Simulation summary

1. Ca3Ag3P2As (space group P3), neutral P vacancy (next to 6 Ag and 3 Ca), 27-atom cell, from the pure elements: DFT (PBEsol) formation energy 2.18 eV
2. In7GaAsSb7 (space group #1), Te at the Sb position (site 2 of 7), sublattice concentration 1/14: DFT (PBEsol) lattice constant a 4.573 Å, lattice constant b 7.878 Å, lattice constant c 15.03 Å, mean distance from the doped site to its 4 nearest neighbours 2.926 Å, change in volume per atom 0.976 %
3. Hf5CN4 (space group I4/m), (001) surface, 9.1 Å film: DFT (PBE) mean distance to the nearest neighbour 2.182 Å, distance between the film's outermost nuclei 7.011 Å, shortest distance between two atoms 2.083 Å
4. WAl12 (space group Im-3), In substituting for Al, 1 in 24: DFT (r2SCAN) density of states within about 0.4 eV of the Fermi level 0.310 states/eV per atom
5. TiTaC2 (space group R-3m), P substituting for C, 1 in 14: DFT (PBEsol) density of states within about 0.4 eV of the Fermi level 0.309 states/eV per atom
6. NaI (space group #216): DFT (PBE) lattice constant a 7.157 Å, density 2.715 g/cm³, mean distance to the nearest neighbour 3.099 Å, mean distance from Na to its 4 nearest neighbours 3.099 Å; vs experiment: NaI (Fm-3m): density 3.67 g/cm³ (undoped)
7. Ag5PS4Cl2 (space group Amm2), Sb substituting for S (4-fold site), 1 in 12: DFT (PBEsol) (remark: doubtful) net spin moment of the cell 0.333 μB, largest spin moment on one atom 0.044 μB
8. RuCoSi2(100) slab (space group #4), 4.6 Å thick layer: DFT (r2SCAN) (remark: doubtful) work function 4.57 eV
9. VW2, slab model of the (001) surface, around 13 Å thick, {110} surface in the parent cubic setting, substitutional Cr on the outermost W sites: DFT (LDA) work function 4.64 eV
10. Cd(001) slab (space group #139), 4.3 Å thick layer: DFT (r2SCAN) mean distance to the nearest neighbour 3.059 Å, distance between the film's outermost nuclei 3.015 Å, shortest distance between two atoms 3.015 Å
11. BaSrZrSnO6 (space group #47): MACE-MPA-0+D3(BJ) (machine-learned potential) volume 14.4 Å³/atom
12. orthorhombic GeS (space group Pnma), sheet, 4 layers: DFT (r2SCAN) electron affinity 3.59 eV; vs experiment: GeS (Pnma): electron affinity 4.11 eV (photoemission ionisation energy minus band gap)